Computed values

We ran PBE+D3(BJ) on BiSbS2I2 [Pmc21] and found that its cell volume per atom is 29.3 Å3/atom.
When Td-IrTaTe4 is calculated with PET-MAD-S 1.6+D3(BJ) (machine-learned potential), the cell volume per atom is 26.4 Å3/atom.
When AlIn5PSb5 [P1, #1] is calculated with DFT-PBE, the cell volume per atom is 33.8 Å3/atom.
When AlB3P4 [P-43m, #215] is calculated with DFT-PBE, the cell volume per atom is 13.9 Å3/atom.
When Hg2Mg [C2/m, #12] is calculated with MACE-MPA-0 (machine-learned potential) (remark: doubtful: it relaxed to a cell whose proportions differ from the given one's by over 8%), the cell volume per atom is 22.7 Å3/atom. As measured, Hg2Mg (I4/mmm) has a volume of 21.60 Å³/atom (diffraction).
When MgZnCd4O6 [Cm] is calculated with DFT-PBEsol, the cell volume per atom is 14.6 Å3/atom.
We ran DFT-PBE on AgAu [R-3m, #166] and found that its cell volume per atom is 17.8 Å3/atom.
When GaAlAsP [Cm] is calculated with DFT-r2SCAN, the cell volume per atom is 21.6 Å3/atom.
When Hf2ZrSnO8 [I-42m] is calculated with DFT-PBE, the cell volume per atom is 11.5 Å3/atom.
We ran MACE-MPA-0 (machine-learned potential) on FeRu [Pm-3m, #221] and found that its cell volume per atom is 13.0 Å3/atom.
When TiGe2O6 [C222, #21] is calculated with DFT-PBE, the cell volume per atom is 18.1 Å3/atom.
When ordered CdS0.75Se0.25 [Amm2, #38] is calculated with PBE+D3, the cell volume per atom is 26.4 Å3/atom.